When ZnSb (Pbca) is measured, the shear modulus is 32.16 GPa (single crystal, 300 K, Hill average of ultrasonic elastic constants), the Young's modulus is 80.6 GPa (single crystal, 300 K, Hill average of ultrasonic elastic constants) and the Poisson's ratio is 0.253 (single crystal, 300 K, Hill average of ultrasonic elastic constants).
Task: estimate the BLYP result for orthorhombic ZnSb.
Answer: modulus of elasticity in shear (isotropic) 23.5 GPa, isotropic Young's modulus 57.7 GPa, polycrystalline Poisson's ratio ν 0.227, elastic constant C$_{11}$ 55.6 GPa, elastic constant C$_{12}$ 22.0 GPa and elastic constant C$_{13}$ 22.7 GPa

Task: estimate the r2SCAN0 result for monticellite (CaMgSiO4) [Pnma].
Answer: elastic constant C$_{33}$ 242 GPa, elastic constant C$_{44}$ 67.1 GPa and elastic constant C$_{66}$ 54.8 GPa

Task: estimate the revTPSS result for Zr$_3$Al [#221].
Answer: net spin moment 0.00 Bohr magnetons per atom

Task: estimate the PBEsol result for Nd$_3$Ni$_{13}$B$_2$ [#191].
Answer: formation energy per atom -0.38 eV/atom

Q: What does r2SCANh give for spherocobaltite (CoCO$_3$)?
A: The calculated E$_g$^dir is 3.60 eV.

In the lab, Bi2Se3 (R-3m) shows a Debye temperature of 182 K.
Q: What does PBEsol give for rhombohedral Bi$_2$Se$_3$?
A: The sound velocity, longitudinal is 2.75 km/s, the transverse acoustic velocity is 1.63 km/s and the T$_D$ is 170 K.

Experimentally, BaMnF4 (Cmc21) has a volume of 15.93 Å³/atom (255 K, diffraction).
Task: estimate the revTPSS result for BaMnF$_4$ [#36].
Answer: cell volume per atom 16.1 Å³/atom

Experimentally, ScN (Fm-3m) has a = 4.496 Å (NaCl type, 298 K).
Task: estimate the PBE0 result for rock-salt ScN.
Answer: lattice parameter along the a axis 4.488 Å

Experimentally, ZrMo2 (Fd-3m) has a shear modulus of 66.1 GPa (longitudinal and transverse sound velocities).
Q: What does r2SCAN give for C15 ZrMo$_2$ [#227]?
A: The modulus of elasticity in shear (isotropic) is 60.8 GPa, the isotropic Young's modulus is 165 GPa, the elastic constant C$_{11}$ is 268 GPa, the elastic constant C$_{12}$ is 162 GPa, the elastic constant C$_{13}$ is 162 GPa and the elastic constant C$_{33}$ is 268 GPa.

Experiment gives K2S (Fm-3m) a formation enthalpy of -380.7 kJ/mol (298 K).
Task: estimate the r2SCAN result for antifluorite K$_2$S.
Answer: formation energy per atom -1.27 eV/atom

Experiment gives YNiSb (F-43m) a volume of 20.96 Å³/atom (diffraction).
Task: estimate the PBE0 result for half-Heusler YNiSb.
Answer: cell volume per atom 21.0 Å³/atom

Task: estimate the r2SCAN result for B2 TiCo [#221].
Answer: cell volume per atom 13.4 Å³/atom